First-principles data

ThSeS [P-62m, #189] by r²SCAN+rVV10 → first-step mass loss due to Se release 23.0 %
LiBeCl3 [C222, #21] by r²SCAN0 → formation energy from the elements -1.83 eV per atom
Cs2CoPdF6 [Fm-3m] by r²SCAN+U → site magnetic moment (max.) 2.61 μB, net magnetization 0.07 T, lowest energy among non-FM spin configurations, referenced to FM -123 meV per magnetic atom
AuCd [P31m, #157] by r2SCAN meta-GGA → mean atomic volume 18.8 A^3/atom; vs experiment: volume 18.32 Å³/atom (diffraction)
CsCu3O2 [C2/c, #15] by r2SCAN meta-GGA → mean atomic volume 21.7 A^3/atom; vs experiment: CsCu3O2 (P-3m1): volume 21.65 Å³/atom (diffraction)
Cs2LiScBr6 [P-3m1, #164] by diffusion Monte Carlo on cohesion (with LDA's fixed nodes, against r²SCAN) → diffusion Monte Carlo correction to the cohesive energy 0.07 eV per atom
CrSi2 [I4/mmm, #139] by r2SCAN meta-GGA → theoretical density 5.16 g cm⁻³, cohesive energy of the solid 4.54 eV per atom, D(EF) 0.05 per eV per atom; vs experiment: CrSi2 (C40, P6222): density 4910 kg/m³
ordered CuGa0.5Al0.5Se2 [P-42c, #112] by r2SCAN meta-GGA → mean atomic volume 21.7 A^3/atom
LaNiTe [P63/mmc, #194] by DFT (PBE) → net magnetization 0.00 μB per atom
CaBeSiO4 [I-4] by HSE06 hybrid DFT → computed minimum vertical gap between the valence and conduction bands 7.54 eV
CuZnMnO4 [Imma, #74] by r2SCAN meta-GGA → formation energy from the elements -1.57 eV per atom
LaEuFe2O6 [Pmn21, #31] by r²SCAN+U → site magnetic moment (max.) 6.00 μB, net magnetization 0.59 T, lowest energy among non-FM spin configurations, referenced to FM -138 meV per magnetic atom
Au4In7 [P-43m, #215] by r2SCAN meta-GGA → mean atomic volume 25.1 A^3/atom
CrAsTe3 [P21/m, #11] by r²SCAN+rVV10 → net magnetization 0.00 μB per atom
MnFeGaS4 [I-4, #82] by HSE06 hybrid DFT → computed minimum vertical gap between the valence and conduction bands 2.18 eV, theoretical density 3.31 g cm⁻³
LaAuZnGe [Cmcm] by r2SCAN meta-GGA → formation energy from the elements -0.71 eV per atom
LuUO4 [I41/amd, #141] by r2SCAN meta-GGA → computed minimum vertical gap between the valence and conduction bands 0.21 eV
Na3AsS3 [R3c, #161] by DFT (PBE) → G 7.7 GPa, tensile modulus 20 GPa
Pb2PtO4 [Pbam, #55] by r2SCAN meta-GGA → formation energy from the elements -1.02 eV per atom
Ca3EuN2H2 [Pm] by r2SCAN meta-GGA → mean atomic volume 16.3 A^3/atom
Al2Se3 [Cc, #9] by HSEsol → computed minimum vertical gap between the valence and conduction bands 2.92 eV, theoretical density 3.94 g cm⁻³, energy relative to the most stable decomposition products 29 meV atom⁻¹; vs experiment: band gap 3.1 eV (α, monoclinic), density 3.91 g/cm³ (monoclinic)
SrSiF6 [Cmc21] by r2SCAN meta-GGA → net magnetization 0.00 μB per atom
NiMnO3 [Pm-3m, #221] by r2SCAN meta-GGA → formation energy from the elements -0.86 eV per atom
Pb2PuO4 [P4/nmm] by r²SCAN+rVV10 → site magnetic moment (max.) 3.64 μB, net magnetization 0.00 T, lowest energy among non-FM spin configurations, referenced to FM -12 meV per magnetic atom
Hg2AsF6 [Cmmm] by r2SCAN meta-GGA → theoretical density 5.17 g cm⁻³, energy relative to the most stable decomposition products 39 meV atom⁻¹, cohesive energy of the solid 2.88 eV per atom, D(EF) 0.05 per eV per atom
CsCoF4 [P4/nmm, #129] by r²SCAN+U → formation energy from the elements -2.54 eV per atom
Li4H(NH2)3 [C2] by HSE06 hybrid DFT → computed minimum vertical gap between the valence and conduction bands 5.61 eV, theoretical density 1.02 g cm⁻³, energy relative to the most stable decomposition products 15 meV atom⁻¹
hexagonal close-packed Tc(0001) surface by r2SCAN meta-GGA → work function φ 4.67 eV; vs experiment: Tc (P63/mmc): work function 4.58 eV (polycrystal)
HfSnO3 [R-3c, #167] by r²SCAN+rVV10 → mean atomic volume 13.5 A^3/atom
KLaMgSb2 [P3m1, #156] by r2SCAN meta-GGA → theoretical density 4.09 g cm⁻³, cohesive energy of the solid 3.17 eV per atom
CrV(BO3)2 [R-3, #148] by r²SCAN+U → site magnetic moment (max.) 2.50 μB, net magnetization 0.66 T, lowest energy among non-FM spin configurations, referenced to FM 7 meV per magnetic atom
KCuSe [P63/mmc, #194] by HSE06 hybrid DFT → computed minimum vertical gap between the valence and conduction bands 1.35 eV